| Formula | Symmetry | System | Theory | Average volume per atom [Å³ per atom] | observed |
|---|---|---|---|---|---|
| InSbSeTe₂ | No. 160 | (0001) plane strained biaxially by -1.5% | PET-MAD-S 1.6+D3(BJ) (machine-learned potential) | 29.3 | - |
| RbBi₂ | No. 227 | - | r2SCAN+D3(BJ) | 36.5 | - |
| YNbO₄ | No. 115 | at 4 gigapascals | GGA-PBEsol | 11.0 | YNbO4 (C2/c) at ambient pressure: volume 12.22 Å³/atom (diffraction) |
| InGaO₃ | No. 148 | - | GGA-PBE | 11.5 | InGaO3 (P63/mmc): volume 11.42 Å³/atom (diffraction) |
| SrAgSCl | No. 129 | - | r²SCAN | 23.1 | - |
| PdNi₃GeSi₃ | No. 6 | at 4 gigapascals | GGA-PBE | 13.0 | - |
| MoNbN₂ | No. 187 | - | PET-MAD-S 1.6 (machine-learned potential) | 10.4 | - |
| ordered W₀.₂₅Mo₀.₇₅S₀.₇₅Se₁.₂₅ | No. 156 | (0001) plane strained biaxially by +3% | GFN1-xTB (tight binding) | 19.8 | - |
| ordered W₀.₅Mo₀.₅O₂ | No. 8 | at 4.5 gigapascals | PBE+D3(BJ) | 10.8 | - |
| filled skutterudite LaRu₄P₁₂ | - | - | PET-MAD-S 1.6 (machine-learned potential) | 15.6 | - |
| GeCSi₆ | No. 8 | - | r²SCAN | 17.6 | - |
| TaTe₄ | No. 124 | - | vdW-DF-cx | 29.2 | TaTe4 (P4cc): volume 28.89 Å³/atom (diffraction) |
| IrNi₂Cu₂Al₅ | No. 8 | - | PET-OMat-S (machine-learned potential) | 13.8 | - |
| Sn₃S₅Se | No. 156 | - | PBE+D3 | 23.9 | - |
| HfTi3Si4 | Pm | -3% uniaxial strain along [100] | GGA-PBEsol | 14.9 | - |
| ZrTiO4 | Cmmm | - | GGA-PBEsol | 11.5 | - |
| HfWTi2O8 | Pm | -4.5% uniaxial strain along [100] | SevenNet-0 (machine-learned potential) | 11.5 | - |
| GeSi2N4 | Pm | at 1.5 GPa | GFN1-xTB (tight binding) | 11.7 | - |
| FeLa₂BiO₆ | No. 148 | -0.8% [11̄00] uniaxial strain | MACE-MPA-0 (machine-learned potential) | 14.8 | - |
| AgCuSn | I4/mmm | +1% uniaxial strain along [110] | PET-MAD-S 1.6 (machine-learned potential) | 18.5 | - |
| Sr₂ZrSnO₆ | No. 87 | (110) plane strained biaxially by -1% | GGA-PBEsol | 13.3 | - |
| CaPbHfTiO6 | I-4 | - | GGA-PBE | 12.8 | - |
| Ge₅Si₉ | No. 44 | - | Tersoff (force field) | 20.9 | - |
| B82 Ni₂In | - | at 6 gigapascals | GGA-PBE | 13.6 | Ni2In (P63/mmc) at ambient pressure: volume 12.97 Å³/atom (diffraction) |